Calculated properties

crystal & space group & system & experimental value & functional & volume [Å³/atom] \\
\hline
Pt-Pd compound PtPd15 & #187 & - & - & r2SCAN meta-GGA & 15.0 \\
C16H11ClO & #1 & - & volume = 10.22 Å³/atom (100 K, diffraction) & rVV10 & 9.9 \\
La-Ru-Sn compound La3RuSn & #221 & under an applied pressure of 2 GPa & - & vdW-DF-cx & 30.5 \\
Nb-Ni compound Nb7Ni & #166 & - & - & HSE06 hybrid DFT & 17.0 \\
cubic TaSrO3 & - & - & - & HSE06 hybrid DFT & 13.0 \\
W-Pd compound WPd7 & #139 & - & - & r2SCAN meta-GGA & 15.0 \\
BaPb3 & R-3m & +0.8% biaxial strain in the (0001) plane & - & optB88-vdW & 37.1 \\
fcc rhodium & - & under uniaxial strain of +2.4% in the [111] direction & unstrained Rh (Fm-3m): volume = 13.75 Å³/atom (diffraction) & DFT (PBEsol) & 13.7 \\
rubidium potassium zirconium chloride RbKZrCl6 & #82 & - & - & LAK & 28.3 \\
Ta3SBr7 & #8 & under uniaxial strain of -1.5% in the [010] direction & - & rev-vdW-DF2 & 24.8 \\
UB2C & R-3m & - & - & DFT-LDA & 10.5 \\
Ru-Rh-Ni-Ga compound Ru2RhNi2Ga5 & #166 & - & - & DFT (PBEsol) & 12.9 \\
C5FeO5 & #15 & (001) biaxial strain, ε = +1% & unstrained C5FeO5 (C2/c): volume = 16.01 Å³/atom (diffraction) & PET-OMat-S+D3(BJ) (machine-learned potential) & 16.0 \\
silicon phosphide & #164 & - & SiP (Cmc21): volume = 20.64 Å³/atom (293 K, diffraction) & r2SCAN+D3(BJ) & 20.4 \\
CrSbS2 & #12 & - & - & HSE12s & 20.9 \\
yttrium copper tin sulfide YCuSnS3 & #11 & - & - & SG4 & 20.3 \\